r2SCANh predicts that Rb2HgGeO4 [I-4] has a calculated energy band gap of 2.82 eV. r2SCAN+U fit to orders, Monte Carlo predicts that monoclinic FeMnF₆ [P2/c, no. 13] (transition: Néel) has an antiferromagnetic ordering temperature T_N by total-energy mapping of 215 K. GGA-PBEsol gives SrRh2 [Fd-3m] a cell volume per atom of 18.5 Å^3/atom. r2SCAN+rVV10 gives CuF2 [Pca21] a maximum atomic magnetic moment μ_max of 0.75 μB, a magnetization of 0.00 T and an energy gain of the FM state over the most stable alternative spin configuration of -17 meV per magnetic atom. As measured, CuF2 (monoclinic distorted rutile, P21/c) has an ordered moment of 0.75 μB (for Cu, neutron powder diffraction). GGA-PBE gives tetragonal PdNiMn₂ [I4/mmm, no. 139] a calculated energy band gap of 0.00 eV. r²SCAN gives trigonal VNaTeO₆ [P3, no. 143] a mass density of 4.34 g/cm³, an energy relative to the most stable decomposition products of 37 meV atom⁻¹ and a cohesive energy (E_coh) of 4.56 eV per atom. r2SCAN+U gives ZrVF6 [Imma] (remark: the magnetic order is undecided) a magnetic moment of 0.00 μB per atom. GGA-PBE gives hexagonal Bi₃Ca₃K₂ [P6₃/mcm, no. 193] a magnetic moment of 0.00 μB per atom. GGA-PBE predicts that YCoBH [P4/nmm] has a ΔHf of -0.63 eV per atom. r²SCAN predicts that TiFe2Ge2 [I4/mmm] has a bulk modulus B0 of 140 GPa. r2SCAN+U predicts that Na3NiF6 [P21/c] (remark: the magnetic order is undecided) has a magnetic moment of 0.10 μB per atom. HSE predicts that Sr2ScOsO6 [C2/m] has a calculated smallest direct band-gap energy Eg,dir of 2.13 eV and a mass density of 6.62 g/cm³. HSE predicts that Sr6Lu17AgO32 [Pm] has a calculated energy band gap of 4.89 eV. r²SCAN predicts that tetragonal Ru₂Cr₂Sr₄O₁₁ [I4mm, no. 107] has a maximum atomic magnetic moment μ_max of 2.13 μB, a magnetization of 0.00 T and an energy gain of the FM state over the most stable alternative spin configuration of -266 meV per magnetic atom. r2SCAN+rVV10 predicts that RbAg2SbTe4 [I-42m] has a mass density of 5.54 g/cm³, an energy relative to the most stable decomposition products of 113 meV atom⁻¹ and a cohesive energy (E_coh) of 2.74 eV per atom. r²SCAN gives tetragonal Ga₄InCo₅ [P4/mmm, no. 123] a magnetic moment of 0.00 μB per atom. HSE gives cubic RhCaKH₆ [F4̄3m, no. 216] a calculated energy band gap of 4.26 eV. r²SCAN gives orthorhombic Cd₂PdLa [Cmcm, no. 63] a ΔHf of -0.64 eV per atom. r2SCAN+rVV10 gives La2CoFeO6 [R-3] a mass density of 7.14 g/cm³, an energy relative to the most stable decomposition products of -11 meV atom⁻¹ and a cohesive energy (E_coh) of 6.31 eV per atom. r²SCAN predicts that orthorhombic Rh₃GdSi₂ [Imma, no. 74] has a mass density of 9.13 g/cm³, an energy relative to the most stable decomposition products of -40 meV atom⁻¹, a cohesive energy (E_coh) of 6.06 eV per atom and a total density of states (TDOS) at EF of 0.15 per eV per atom. r²SCAN predicts that Chevrel-phase Mo₃Te₄ has a mass density of 7.17 g/cm³, an energy relative to the most stable decomposition products of -42 meV atom⁻¹, a cohesive energy (E_coh) of 4.01 eV per atom and a total density of states (TDOS) at EF of 0.312 per eV per atom. r²SCAN gives monoclinic ThN₂ [C2/c, no. 15] a magnetic moment of 0.00 μB per atom. r²SCAN predicts that rhombohedral CrSc₃O₆ [R3̄, no. 148] has a magnetic moment of 0.00 μB per atom. r²SCAN predicts that orthorhombic CrVB₂ [Amm2, no. 38] has a cell volume per atom of 8.6 Å^3/atom.